Calculated properties

Compound, Space group, System, Method, Electron affinity [eV], expt.
(11-20)-oriented A-type lanthanum(III) oxide surface, -, thickness t = 7.8 Å, r2SCAN, 0.93, La2O3 (P-3m1): electron affinity = 1.9 eV
β-indium(II) selenide, P63/mmc, "atomically thin sheet, 2-layer", r2SCAN+D3(BJ)-ATM, 4.41, "InSe (layered, R3m): electron affinity = 4.45 eV (few layers)"
(100)-oriented tetragonal ordered Sn0.5Si0.5O2 surface, P-421m, thickness t = 8.9 Å, PBE+D3, 5.62, -
(010)-oriented orthorhombic GeSi2 surface, Imm2, 11.8 Å layer with hydrogen surface passivation, HSE06@PBE, 3.34, -
(11-20)-oriented trigonal lanthanum yttriate surface, P3m1, thickness t = 5.7 Å, HSE06@PBE, 1.14, -
Zn3SeTe2, P3m1, "(11-20) surface, 6.4 Å film", PBE, 3.63, -
(010)-oriented monoclinic SiTe6Ti2 surface, C2/m, thickness t = 7.3 Å, revPBE, 4.52, -
(010)-oriented orthorhombic ordered Mg0.6Zn0.4O surface, Immm, thickness t = 6.4 Å, LDA, 2.95, -